{"formula": "YBO₃ (yttrium borate)", "sg": "Cmcm, orthorhombic", "xc": "r²SCAN", "density [g/cm³]": 4.50, "energy above competing phases [meV/atom]": -82, "cohesive energy [eV/atom]": 7.14}
{"formula": "Zr6CoSb2", "sg": "P-62m", "xc": "r²SCAN", "formation energy [eV/atom]": -0.61}
{"formula": "CaAlTaO5", "sg": "C2/c", "xc": "HSE", "theoretical band gap [eV]": 5.58}
{"formula": "intermetallic Pt₃CuZn₄(116) surface", "sg": "I4/mmm, tetragonal", "xc": "r²SCAN", "surface energy [J/m2]": 1.41}
{"formula": "CuAl2-type In₂Ag(211) surface", "xc": "r²SCAN", "surface energy [J/m2]": 0.60}
{"formula": "cerium ruthenium iridium boride (Ce₂Ru₃Ir₃B₄)", "sg": "P2/m, monoclinic", "case": "(101̄) slab", "xc": "r²SCAN", "surface energy [J/m2]": 2.33}
{"formula": "BeZnGe₂N₄", "sg": "I4̄, tetragonal", "xc": "the study of doping limits (r2SCAN, against HSE06's band edges)", "n-type doping limit below the conduction-band bottom [eV]": 0.71, "p-type doping limit above the valence-band top [eV]": 1.41, "higher doping limit [eV]": 1.41}
{"formula": "TiAl₂Ca₃Si₃O₁₃F₂", "sg": "Cc, monoclinic", "case": "ion: Mn2+", "xc": "a hybrid's calculation of manganese's light (HSE06 ΔSCF on r2SCAN+U's structure, scaled to measurement)", "energy of Mn²⁺'s emission [eV]": 1.94}
{"formula": "La2PbTe", "sg": "R-3m", "xc": "HSE", "theoretical band gap [eV]": 0.00}
{"formula": "WO₃ (tungsten trioxide)", "sg": "Pnma, orthorhombic", "xc": "r²SCAN", "depth of the self-trapped hole's level [eV]": 1.28, "hole self-trapping energy [eV]": 0.426}
{"formula": "Cs₈CaMg₃(SeO₄)₈·24H₂O", "sg": "P1̄, triclinic", "xc": "r²SCAN", "volume [Å³/atom]": 12.6}
{"formula": "Ba3Ti3O8", "sg": "Cmcm", "xc": "HSE", "formation energy [eV/atom]": -3.09}